First-principles data

LiZr2TaC2S2 (space group R-3m) was studied in r2SCAN, where its V/N equals 14.4 Å³/atom.

orthorhombic palladium germanide PdGe2 (space group Cmce) was studied in PBEsol, where its B0 equals 120 GPa.

rhombohedral zirconium indium carbide Zr6In2C5 (space group R-3m) (no spin) was studied in r2SCAN, where its crystallographic density Dx equals 6.93 g cm⁻³, its cohesive energy equals 6.80 eV atom⁻¹ and its D(EF) equals 0.189 per eV per atom.

Within r2SCAN+rVV10, orthorhombic bismuth sulfide (Bi2S3) (space group Fddd) is found to have a V/N of 28.1 Å³/atom. Experiment gives Bi2S3 (Pnma) a volume of 25.35 Å³/atom (diffraction).